MgLa3O (Pm-3m), uniaxially strained by +2% along [001] by GGA-PBEsol → DOS near EF (about ±0.2 eV) 0.780 states/eV per atom, strain energy per atom 2.612 meV/atom, uniaxial tensile stress (negative in compression) 1.661 GPa
RhAgPtAl5 (P3m1) by r2SCAN meta-GGA → ρ 7.131 g/cm^3, nearest-neighbor distance averaged over all atoms 2.532 Å, unit-cell edge length a 4.251 Å, c lattice constant 8.046 Å, average of the 14 shortest interatomic distances from the Pt site 2.848 Å
InSbSe4 (C2/m), on the lattice of RhSbSe4 by HSE06 hybrid DFT → DOS near EF (about ±0.2 eV) 0.362 states/eV per atom
K2MgCoH6 (P-3m1), at a pressure of 7.5 GPa by HSE06 hybrid DFT → calculated energy band gap 0.0 eV
CuInSbTe4 (Imma) by r2SCAN meta-GGA → heat of formation -0.2 eV atom⁻¹
NaAgBaFeV2O8 (P3m1) by HSE06 hybrid DFT → unit-cell edge length a 5.527 Å, c lattice constant 6.953 Å, ρ 5.000 g/cm^3, nearest-neighbor distance averaged over all atoms 1.884 Å
Pb2SnSTe2 (I4/mmm), at 4.5 GPa by r2SCAN meta-GGA → cell volume per atom 29 A^3/atom
In4NP2Sb (P3m1), P3m1 order with 30% unlike pairs by DFT-LDA (remark: doubtful: it includes the strain energy of another functional's geometry) → total energy with respect to the P3m1 configuration with 40% unlike-atom pairs 1.351 meV/atom
alpha-niobium(IV) oxide (I41/a), (001)-plane biaxial strain: +1% by rev-vdW-DF2 → strain energy per atom 2.552 meV/atom, average of the two in-plane principal stresses (tension taken as positive) 3.375 GPa
CH7N7O4 (Pc), (001)-plane biaxial strain: +0.75% by r2SCAN+D3(BJ) → cell volume per atom 9 A^3/atom; vs observed: unstrained CH7N7O4 (Pc): volume = 9.59 Å³/atom (293 K, diffraction)
VMnAl2 (P4/mmm) by r2SCAN meta-GGA → DOS near EF (about ±0.2 eV) 0.531 states/eV per atom, spin polarisation near the Fermi level -24.31 %, maximum local spin moment 3.163 μ_B
NiAuCuIn (P4222) by HSE06 hybrid DFT (remark: doubtful: it includes the strain energy of another functional's geometry) → relative energy vs. F-43m ordering -1.309 meV/atom
SiNH6F (R3m) by PET-OMat-S+D3(BJ) (machine-learned potential) → cell volume per atom 10 A^3/atom
Zr5Al3 (I4/mcm), uniaxially strained by -0.75% along [001] by r2SCAN meta-GGA → cell volume per atom 21 A^3/atom
MnCo2Al4 (R-3m) by RPA@PBEsol (remark: doubtful: it includes the strain energy of another functional's geometry) → heat of formation -0.4 eV atom⁻¹
Pb3SnSe3Te (Amm2), under biaxial strain of -3% in the (001) plane, other dimensions fixed by TASK → median energy of optical excitations 3.049 eV